First-principles data

r2SCAN+rVV10 gives KYMo3O8 (space group R-3m) a formation energy of -2.48 eV/atom.

r2SCAN+rVV10 gives Cu2Hg2SiSe5 (space group P21212) (NM calculation) a formation energy of -0.32 eV/atom.

HSE gives ZnMoN2 (space group P-6m2) a calculated least direct gap of 2.43 eV.

r²SCAN gives Sn4Si (space group P3) a density of 5.23 g/cm³ and a states at Fermi level of 0.15 per eV per atom.

derived from diffusion Monte Carlo on cohesion (with LDA's fixed nodes) and from the RPA on formation and cohesion (on r2SCAN's orbitals) gives AlSiCN (space group P3m1) a shortfall of the RPA's cohesive energy of 0.28 eV per atom.

r²SCAN predicts that Ni5Ga2P (space group Pbam) has a formation energy of -0.38 eV/atom.

r²SCAN predicts that ReFeNi2 (space group Pmma) has a largest atomic moment of 2.84 μB, a magnetisation of 0.00 T, a size of the spin polarisation at Fermi level of 0.00 % and a lead of parallel spins over the best other order of -4 meV per magnetic atom.

r²SCAN gives NdInVN3 (space group Pca21) a density of 6.55 g/cm³, an energy above competing phases of 40 meV/atom and a states at Fermi level of 0.09 per eV per atom.

r2SCAN+rVV10 gives Ge2SiP4 (space group P-42m) a density of 3.60 g/cm³, an energy above competing phases of 49 meV/atom, a cohesive energy of 3.91 eV/atom and a states at Fermi level of 0.01 per eV per atom.

r²SCAN predicts that CeRe4Al2 (space group Cmmm) has a density of 12.17 g/cm³, an energy above competing phases of 77 meV/atom, a cohesive energy of 6.11 eV/atom and a states at Fermi level of 0.79 per eV per atom.

r²SCAN gives CrN (space group P-6m2) a bulk modulus of 229 GPa. As measured, CrN (Pnma) has a bulk modulus of 243 GPa (zero-pressure modulus from compression).

r²SCAN predicts that KZnGaP2 (space group I-4m2) has a mass that the first step gives off as Zn of 27.7 %.

r²SCAN gives Gd2UO6 (space group Immm) a density of 9.29 g/cm³, an energy above competing phases of -52 meV/atom and a cohesive energy of 7.07 eV/atom.

r²SCAN gives LuIrB4 (space group Pbam) a density of 11.43 g/cm³, an energy above competing phases of -37 meV/atom, a cohesive energy of 6.68 eV/atom and a states at Fermi level of 0.18 per eV per atom.

r2SCAN+rVV10 predicts that Y2ZrGeSe6 (space group P21/m) has a formation energy of -1.56 eV/atom.

r2SCAN+rVV10 predicts that Ta5O7 (space group P4/mmm) has a shear modulus of 113 GPa and a Young's modulus of 294 GPa.

r2SCAN+rVV10 predicts that LaCu3Sb2 (space group P4/nmm) has a formation energy of -0.39 eV/atom.

r²SCAN predicts that TiFeCoGe (space group F-43m) has a shear modulus of 108 GPa and a Young's modulus of 271 GPa.

r2SCAN+rVV10 predicts that Co2Mn3SiO10(OH)2 (space group Pm) has a density of 5.25 g/cm³, an energy above competing phases of 42 meV/atom and a cohesive energy of 5.07 eV/atom.

AFQMC on cohesion (with the RPA's size correction) predicts that LiBiO3 (space group R-3) has a cohesive energy by AFQMC of 3.75 eV per atom and a share of the cohesive energy that comes from correlation of 62 %.

r²SCAN gives Zr5C4Sb (space group P63/mmc) a formation energy of -0.95 eV/atom.

r2SCAN+U predicts that Ni2CoMoO6 (space group P-1) has a density of 5.67 g/cm³.

r2SCAN+U+rVV10 gives K2MnBr4Cl2 (space group C2/m) a density of 3.50 g/cm³ and an energy above competing phases of 60 meV/atom.

r²SCAN gives ScIn3O3 (space group P-3m1) a volume of 16.8 Å³/atom.